rigid-ion Morse (force field) predicts that Li4GeO4 (space group P-1) (-1% biaxial strain in the (001) plane) has a volume of 10.1 Å³ per atom. In experiments on unstrained Li4GeO4 (Cmcm), the volume is 9.60 Å³/atom (diffraction).
DFT-PBEsol predicts that ZrVC2 (space group P4/mmm) has an elastic constant C13 of 108.6 GPa, an elastic constant C33 of 575.6 GPa, an elastic constant C44 of 162.2 GPa, a Drude plasma energy (mean over directions) of 4.601 eV, a Drude plasma energy (in the basal plane) of 4.144 eV and a Drude plasma energy (along c) of 5.400 eV.
DFT-PBE gives Ga4P2AsSb (space group Pm, monoclinic) (constrained to the In4P2AsSb lattice) (remark: doubtful) a shear modulus (Hill average) of 25.18 GPa, a Young's modulus (Hill average) of 50.06 GPa, a Poisson's ratio (Hill average) of -0.006, a longitudinal speed of sound in a polycrystal of 3.648 km/s, a transverse speed of sound in a polycrystal of 2.587 km/s and an elastic Debye temperature of 269.7 K.
AM05 gives PbFCl-type LaOCl (-1.5% isotropic strain within the (001) plane) a computed smallest direct gap of 4.045 eV.